Calculated properties

DFT-r2SCAN run on rhombohedral ordered NiGe₀.₂₅Si₀.₇₅ in R3, -3.6% equibiaxial strain in (0001) finished: mean atomic volume = 11.2 Å³/atom
DFT-PBE run on C15 TaV2 in Fd-3m, +1.2% biaxial strain in the (001) plane finished: mean atomic volume = 15.2 Å³/atom [expt.: unstrained TaV2 (Fd-3m): volume = 15.29 Å³/atom (diffraction)]
Vashishta (force field) run on 19H-carborundum in P3m1, +1.2% equibiaxial strain in (0001) finished: mean atomic volume = 10.5 Å³/atom [expt.: unstrained SiC (P3m1): volume = 10.34 Å³/atom (diffraction)]
DFT-PBE run on MoW3 in Fm-3m finished: mean atomic volume = 16.0 Å³/atom
PET-OMAD-S (machine-learned potential) run on trigonal CdZn₃S₂Se₂ in P3m1, at p = 8 GPa finished: mean atomic volume = 20.0 Å³/atom
PET-MAD-S 1.6+D3(BJ) (machine-learned potential) run on NaOH in P21/m finished: mean atomic volume = 9.6 Å³/atom [expt.: volume = 10.98 Å³/atom (diffraction)]
PBE+D3(BJ) run on monoclinic WMoC₂O₂ in Cm, +2% [010] uniaxial strain finished: mean atomic volume = 11.0 Å³/atom
PET-OMAD-S (machine-learned potential) run on tetragonal SnGeSeTe in P4/mmm finished: mean atomic volume = 26.5 Å³/atom
DFT-PBEsol run on HfSn3Se8 in Cmmm, at 1.5 GPa finished: mean atomic volume = 24.6 Å³/atom
Stillinger-Weber (force field) run on rhombohedral ordered Cd₀.₄Zn₀.₆Se in R3m finished: mean atomic volume = 24.6 Å³/atom
DFT-r2SCAN run on monoclinic Nb₂W₅ in C2/m, +2% [100] uniaxial strain finished: mean atomic volume = 16.4 Å³/atom
GFN1-xTB (tight binding) run on monoclinic ScGa₃O₆ in Cm finished: mean atomic volume = 10.3 Å³/atom
PET-MAD-S 1.6 (machine-learned potential) run on trigonal HfSiCSn in P3m1 finished: mean atomic volume = 18.9 Å³/atom
PBE+D3(BJ) run on rhombohedral AuBiAsI in R3m finished: mean atomic volume = 33.5 Å³/atom
PET-MAD-S 1.6 (machine-learned potential) run on rhombohedral MgSiPAs in R3m, -1.5% equibiaxial strain in (0001) finished: mean atomic volume = 22.1 Å³/atom
DFT-r2SCAN run on cubic Li₆CdCl₈ in Fm3̄m finished: mean atomic volume = 18.6 Å³/atom
DFT-PBEsol run on hexagonal CsYO₂ in P6₃/mmc, at p = 4.5 GPa finished: mean atomic volume = 17.1 Å³/atom
PBEsol+D3 run on wurtzite AlN in P63mc, +1.6% uniaxial strain along [0001] finished: mean atomic volume = 10.5 Å³/atom [expt.: unstrained AlN (P63mc): volume = 10.43 Å³/atom (diffraction)]
DFT-PBE run on monoclinic silicon(IV) oxide (SiO₂) in C2, -2% equibiaxial strain in (001) finished: mean atomic volume = 17.1 Å³/atom [expt.: unstrained SiO2 (P3221): volume = 12.55 Å³/atom (diffraction)]
optB88-vdW run on Ba3HfSn2O9 in P4/mmm finished: mean atomic volume = 14.8 Å³/atom
MACE-MPA-0+D3(BJ) (machine-learned potential) run on ferroelectric sodium nitrite finished: mean atomic volume = 13.3 Å³/atom [expt.: volume = 13.83 Å³/atom (diffraction)]
PET-OMAD-S (machine-learned potential) run on monoclinic Li₄AgAlSn₂ in C2/m finished: mean atomic volume = 19.0 Å³/atom
CHGNet 0.3.0 (machine-learned potential) run on GaFeO3 in R32, +2.4% biaxial strain in the (11-20) plane (remark: not the ground state) finished: mean atomic volume = 10.6 Å³/atom
PET-OMat-S (machine-learned potential) run on tetragonal BaSrZr₂O₆ in P4/mmm, at p = 6 GPa finished: mean atomic volume = 14.3 Å³/atom
r2SCAN+D3(BJ) run on orthorhombic NbW₃S₈ in Imm2, -2% equibiaxial strain in (010) finished: mean atomic volume = 17.6 Å³/atom
DFT-r2SCAN run on rhombohedral lithium gallium ditelluride (LiGaTe₂) in R3m finished: mean atomic volume = 29.9 Å³/atom
GFN1-xTB (tight binding) run on monoclinic In₃P₂As in Cm, -3% equibiaxial strain in (001) finished: mean atomic volume = 26.2 Å³/atom
PET-OMAD-S (machine-learned potential) run on CoNiSi2 in Pmc21, +3% biaxial strain in the (010) plane finished: mean atomic volume = 11.9 Å³/atom
PET-OMat-S (machine-learned potential) run on beta-disodium disulfide, initial space group P63/mmc finished: mean atomic volume = 22.6 Å³/atom [expt.: NaS (R-3m): volume = 26.23 Å³/atom (diffraction)]
DFT-PBEsol run on GaAlAsSb in P3m1, at 1 GPa finished: mean atomic volume = 25.3 Å³/atom
DFT (LDA) run on trigonal Mo₂SSe₂Te in P3m1 finished: mean atomic volume = 19.7 Å³/atom
GFN1-xTB (tight binding) run on SnSi3Ge4 in Amm2, -2% biaxial strain in the (010) plane finished: mean atomic volume = 23.6 Å³/atom